| crystal | symmetry | case | functional | remark | result | observed |
|---|---|---|---|---|---|---|
| trigonal Al₆As₅P(101̄0) surface | P31m | 18.1-Å-thick slab | AM05 | doubtful: it includes the strain energy of another functional's geometry | surface energy σ 0.7 J m-2 | - |
| monoclinic ordered Ga₀.₅Al₀.₅As(010) surface | Cm | 10.1-Å-thick slab | MS2 | doubtful: it includes the strain energy of another functional's geometry | surface energy σ 0.8 J m-2 | - |
| tetragonal ordered Cs₀.₂₅Rb₀.₂₅K₀.₅NbO₃ | I4/mmm | - | GGA-PBEsol | doubtful | hole eff. mass (directional harmonic avg.) 1.445 m₀ | - |
| tetragonal ordered Zr₀.₅Hf₀.₅N(110) surface | P4/mmm | 4.5-Å-thick slab | GGA-PBEsol | - | vacuum work function 2.8 eV | - |
| wurtzite cadmium(II) oxide | - | neutral cadmium monovacancy, -1% biaxial (0001) strain, 36-atom supercell, Cd-rich conditions | GGA-PBEsol | - | E_form 4.9 eV | - |
| orthorhombic PdNiSi | Amm2 | - | GGA-PBEsol | - | V/N 13 Å³/atom | - |
| trigonal InAlNSb | P3m1 | neutral antisite antimony on the aluminum sublattice, supercell of 36 atoms | vdW-DF-C09 | - | density of electronic states g(E) within roughly 0.4 eV on either side of the Fermi level 0.258 states/eV per atom | - |
| monoclinic In₂GaSb₃ | Cm | tellurium atom occupying an antimony lattice site (next to 2 Ga and 2 In), 1 out of 15 | r²SCAN | doubtful | substitution energy 0.0 eV | - |
| orthorhombic Sr₂OI₂ | Ibam | - | MACE-MPA-0 (machine-learned potential) | - | V/N 33 Å³/atom | volume = 31.09 Å³/atom (173 K, diffraction) |
| YAl2 | Fd-3m | Zr substituting for Y, 1 in 8 | r²SCAN+SOC | - | density of electronic states g(E) within roughly 0.4 eV on either side of the Fermi level 0.441 states/eV per atom | - |
| trigonal silver aluminum disulfide(112̄0) surface | P3m1 | 5.2-Å-thick slab | r²SCAN | doubtful: it includes the strain energy of another functional's geometry | surface energy σ 0.6 J m-2 | - |
| orthorhombic ordered W₀.₅Mo₀.₅GeSi(010) surface | Amm2 | 7.0-Å-thick slab | GGA-PBE | - | mean NN distance 2.556 angstrom; separation of the film's two opposite outermost atomic planes 5.052 angstrom; closest atom–atom distance 2.514 angstrom | - |
| rhombohedral GeCrTe₃ | R3̄ | neutral interstitial chromium, supercell of 30 atoms | rev-vdW-DF2 | doubtful: a reported test of magnetic order or of stability may not show what is said of it | displacement d_max of the most displaced host atom 0.963 angstrom | - |
| trigonal LaY | P3m1 | - | GGA-PBE | without LO-TO splitting | highest phonon wavenumber at q = 0 (without LO–TO splitting) 125 cm^-1 | - |
| monoclinic Nb₂AsN | Pc | - | PET-MAD-S 1.6 (machine-learned potential) | - | S-wave velocity of the polycrystalline material 3.357 km/s; elastic Debye temperature θ_D 446.6 K | - |
| cubic B₄P₃N | P4̄3m | oxygen atom occupying a phosphorus lattice site, 1 out of 12 | SevenNet-0 (machine-learned potential) | - | substitution energy 0.0 eV | - |
| orthorhombic FeTeSe(100) surface | Pmn2₁ | 7.4-Å-thick slab | SevenNet-0+D3(BJ) (machine-learned potential) | - | surface energy σ 1.2 J m-2 | - |
| trigonal Ga₄Al₂N₅P | P3m1 | oxygen atom occupying a nitrogen lattice site (site 5 of 5), 5% O substitution | GGA-PBE | - | a 3.297 angstrom; lattice constant c 16.25 angstrom; mean distance between the dopant and its 4 nearest neighbours 2.033 angstrom; change in average atomic volume 0.806 % | - |
| vulcanite (copper(II) telluride) | - | 2D slab, 2-layer | PBE+D3(BJ) | - | cleavage energy E_cl 0.7 J m-2 | - |
| trigonal WRuSi | P31m | - | r²SCAN+SOC | doubtful: the average over energy may be far from the value at the Fermi level itself, and can even change the other way | density of electronic states g(E) within roughly 0.4 eV on either side of the Fermi level 0.781 states/eV per atom | - |
| B2NP | P3m1 | - | HSE | - | calculated largest spacing between adjacent energy levels near the Fermi level 1.009 eV; calculated occupied-unoccupied gap 1.009 eV | - |
| monoclinic In₃AlGa₂N₆ | Cm | - | PET-OMAD-S (machine-learned potential) | - | B_0 152 GPa | - |
| tetragonal ordered PbS₀.₅Se₀.₅(100) surface | P4/nmm | 4.3-Å-thick slab | GGA-PBEsol | - | IP 4.8 eV | - |
| alpha-quartz germanium oxide | - | - | r²SCAN | - | ΔH_f -1.8 eV/atom | formation enthalpy = -552.3 kJ/mol (hexagonal, 298 K) |
| trigonal Al₅GaN₆ | P31m | - | MACE-MPA-0 (machine-learned potential) | - | VRH shear modulus G 108.3 GPa; Hill Young's modulus E_H 270.2 GPa; C11 348.9 GPa; C12 127.6 GPa; C13 84.05 GPa; C33 319.3 GPa | - |
| hexagonal ordered W₀.₅Mo₀.₅S₂ | P6̄m2 | (0001) biaxial strain, ε_∥ = +2.25% | PBE+D3(BJ) | - | calculated largest spacing between adjacent energy levels near the Fermi level 0.539 eV; calculated occupied-unoccupied gap 0.539 eV | unstrained W0.5Mo0.5S2 (alloy, P63/mmc): band gap = 1.4 eV (photoluminescence at ambient conditions) |
| monoclinic PbSbS₂Br | C2/m | - | GGA-PBE | doubtful: it includes the strain energy of another functional's geometry | ΔH_f -0.5 eV/atom | - |
| orthorhombic trititanium pentaoxide(001) surface | Cmcm | 9.9-Å-thick slab | r²SCAN | - | net magnetic moment μ 0.1 μ_B/atom | - |
| BiSbSe3 | - | sheet | LAK | - | electron affinity χ 4.7 eV | - |
| tetragonal ordered Ba₀.₅Sr₀.₅Ti₀.₅Hf₀.₅O₃(100) surface | I4̄ | 11.4-Å-thick slab | GGA-PBEsol | - | surface energy σ 1.2 J m-2 | - |
| beta-brass (CuZn) | Pm-3m | (110) surface, 8.2 Å film | GGA-PBEsol | - | mean NN distance 2.524 angstrom; separation of the film's two opposite outermost atomic planes 6.502 angstrom; closest atom–atom distance 2.511 angstrom | - |
| rhombohedral SbFeO₃ | R3m | neutral antisite antimony on the iron sublattice, supercell of 30 atoms | GGA-PBE | - | displacement d_max of the most displaced host atom 0.717 angstrom | - |